Calculated properties

SrLaTcN4 (space group P21/c) by r2SCAN+rVV10 -> V/N 15.7 Å3/atom
orthorhombic MnCuP (space group No. 62) by HSE06 -> V/N 14.2 Å3/atom
orthorhombic bismuth sulfoiodide (BiSI) (space group No. 62) by PBE -> ΔHf -0.42 eV per atom; vs observed: formation enthalpy = -121.2 kJ/mol (powder, 298 K, EMF with an ionic-liquid electrolyte)
triclinic MgMo(OH)₆ (space group No. 1) by r2SCAN+U+rVV10 -> ΔHf -1.57 eV per atom